First-principles data

compound, space group, case, functional, remark, result, experiment
NiAs-type IrSb, -, -, r2SCAN, -, average volume per atom 20 Å^3/atom, -
AuGeSb, "F-43m, no. 216", "ε = +3% along [110], all other strain components zero", HSE06, -, computed Eg 0.0 eV, -
RbGeBiI6, P312, -, PET-OMat-S+D3(BJ) (machine-learned potential), without LO-TO splitting, highest optical phonon frequency at Γ 146 cm⁻¹, -
21H-carborundum, -, +1% biaxial strain parallel to (0001), PBEsol, -, harmonic mean of the directional hole effective masses 0.575 m_0; strain-induced change in total energy 3.758 meV atom⁻¹; direction-averaged in-plane stress σip (positive for tension) 5.716 GPa, unstrained SiC (phase not stated): hole mass = 1 m_e
FeNi4Zn2Sn, "P4/mmm, no. 123", -, HSE06, not the ground state, electronic density of states near the Fermi level (within about 0.2 eV) 0.287 states/eV per atom; spin polarization P close to the Fermi level -22.08 %; largest atomic spin magnetic moment 3.482 Bohr magnetons, -
C12H6Se6, C2/c, at 2 GPa, LDA, -, average volume per atom 13 Å^3/atom, "C12H6Se6 (C2/c) at ambient pressure: volume = 16.01 Å³/atom (295 K, diffraction)"
Ta2Te3, "C2/m, no. 12", under uniaxial strain of -1.5% in the [010] direction, rev-vdW-DF2, -, average volume per atom 26 Å^3/atom, unstrained Ta2Te3 (C2/m): volume = 25.83 Å³/atom (diffraction)
Rb2LiAsF6, Fm-3m, -, PBEsol, -, average volume per atom 15 Å^3/atom, -
Cu2CdGeTe4, "I-42m, no. 121", +2.4% biaxial strain parallel to (001), SOGGA, -, computed Eg 0.0 eV, -
BaIr2BAs, "I4mm, no. 107", -, HSE06, -, electronic density of states near the Fermi level (within about 0.2 eV) 0.213 states/eV per atom, -
Ca2LaInSi, "I4mm, no. 107", "-1.5% biaxial strain in (001), no Poisson relaxation", r2SCAN+rVV10, -, electronic density of states near the Fermi level (within about 0.2 eV) 0.922 states/eV per atom, -
MnNiS2, "R-3m, no. 166", -, PBEsol, -, mass per unit volume 5.123 g/cm³; average nearest-neighbour interatomic distance 2.136 angstrom; length of lattice vector a 3.091 angstrom; c lattice constant 20.89 angstrom; average distance from the Ni site to its 2 nearest neighbors 2.095 angstrom, -
C12H12Br2Cl2CuN2, "P-1, no. 2", -, HSE06+D3, -, net spin moment 0.0 μB/atom, -
BaPbCl, R-3m, -, vdW-DF3-opt1, without LO-TO splitting, highest optical phonon frequency at Γ 169 cm⁻¹, -
ScAgCu2F8, "I-4, no. 82", +3.6% biaxial strain parallel to (001), PBEsol, -, largest atomic spin magnetic moment 0.673 Bohr magnetons; strain-induced change in total energy 15.72 meV atom⁻¹; direction-averaged in-plane stress σip (positive for tension) 5.609 GPa, -
V3B2, "P4/mbm, no. 127", -0.8% biaxial strain parallel to (001), SCAN, -, computed Eg 0.0 eV, "unstrained V3B2 (P4/mbm): band gap = 0 eV (metallic, no gap)"
NaAs3O4I2, "Amm2, no. 38", at 4 GPa, PBEsol+D3(BJ), -, harmonic mean of the directional hole effective masses 0.514 m_0, -
Ga4TeSe3, Cm, -, r2SCAN+D3(BJ), -, me* 0.18 m_0, -
NiVO4, "P2/c, no. 13", "ε = -2.25% along [010], all other strain components zero", r2SCAN, -, net spin moment 0.2 μB/atom, -
Sc2Al3SiGe, "P-1, no. 2", +3% biaxial strain parallel to (001), HSE06, -, computed Eg 0.0 eV, -
BaLa4Y4, "I4/mmm, no. 139", -, PBEsol, -, electronic density of states near the Fermi level (within about 0.2 eV) 1.516 states/eV per atom; Voigt–Reuss–Hill shear modulus 19.64 GPa; modulus of elasticity (Hill average) 48.37 GPa; elastic constant C11 61.06 GPa; elastic constant C12 4.34 GPa; elastic constant C13 22.81 GPa, -
Gd3NbO7, "C2221, no. 20", shear strain of +4.5% between the [010] and [100] directions, HSE06, -, computed Eg 4.1 eV, -
V2WRu3Si3, Amm2, -, PET-OMat-S (machine-learned potential), -, lowest zone-centre optic mode frequency (negative when imaginary) 51.49 cm⁻¹, -
ordered Y3Ru2Zn0.5Cd0.5, "P4/mmm, no. 123", at 1 GPa, r2SCAN, -, change in cell volume -1.160 %, -
In3B3N4As2, "Amm2, no. 38", -, rev-vdW-DF2, doubtful: the result may have an error that comes from the set-up or the analysis, optical reflectance for 589 nm light 18.20 %; index of refraction at 589 nm 1.488; k at 589 nm 1.042, -
Fe3Pd5, "Cmmm, no. 65", ferromagnetic configuration, vdW-DF-cx, doubtful: it includes the strain energy of another functional's geometry, E_form 0.0 eV/atom, -
Pd10InHgSe2, "I4/mmm, no. 139", +1% biaxial strain parallel to (001), r2SCAN, -, length of lattice vector a 5.787 angstrom; c lattice constant 13.96 angstrom; mass per unit volume 10.92 g/cm³; average nearest-neighbour interatomic distance 2.631 angstrom; minimum first-shell coordination distance d_min of Pd 2.546 angstrom; maximum distance from Pd to its first-shell neighbors 3.030 angstrom, -
h-ditungsten trinitride, -, at 6 GPa, HSE06+D3(BJ), -, electronic density of states near the Fermi level (within about 0.2 eV) 0.266 states/eV per atom, -
Sc2SSe2, "I41md, no. 109", at 2 GPa, PET-OMat-S (machine-learned potential), -, average volume per atom 31 Å^3/atom, -
Ni3Sb2, "Ibam, no. 72", -, HSE06, -, average volume per atom 15 Å^3/atom, -
Ta6MoW4Fe, "Imm2, no. 44", -, SevenNet-l3i5 (machine-learned potential), -, average volume per atom 17 Å^3/atom, -
stannic fluoride (SnF4), "C2/c, no. 15", -, HSE06+D3(BJ), -, average volume per atom 11 Å^3/atom, SnF4 (I4/mmm): volume = 13.01 Å³/atom (diffraction)